Computed values

Task: estimate the PBEsol result for hexagonal AuAg3In2 (P-6m2, hexagonal) (+2.4% (0001) biaxial strain).
Answer: volume per atom 19.1 Å^3/atom

Q: What does MACE-MPA-0 (machine-learned potential) give for rhombohedral FeNiGe2O6 (R-3, rhombohedral) (remark: not the ground state)?
A: The volume per atom is 11.4 Å^3/atom.

Q: What does PET-MAD-S 1.6 (machine-learned potential) give for rhombohedral ZrC (R3m, rhombohedral)?
A: The volume per atom is 16.4 Å^3/atom.
As measured, ZrC (Fm-3m) has a volume of 12.98 Å³/atom (298 K, diffraction).

Task: estimate the PET-MAD-S 1.6 (machine-learned potential) result for hexagonal LiZnC12 (P6/mmm, hexagonal).
Answer: volume per atom 12.4 Å^3/atom

Task: estimate the PBE result for hexagonal MgZnSe2 (P6_3mc, hexagonal) (P3m1 site ordering, fraction of unlike pairs = 50%).
Answer: volume per atom 25.2 Å^3/atom

Q: What does LDA give for C40 CrSi2 (P6222)?
A: The volume per atom is 11.5 Å^3/atom.
Experiment gives it a volume of 12.02 Å³/atom (diffraction).

Q: What does PBE give for orthorhombic LiAgGeO3 (Pmm2, orthorhombic)?
A: The volume per atom is 14.0 Å^3/atom.

Task: estimate the PBEsol result for hexagonal TaMo2B6 (P6/mmm, hexagonal).
Answer: volume per atom 8.8 Å^3/atom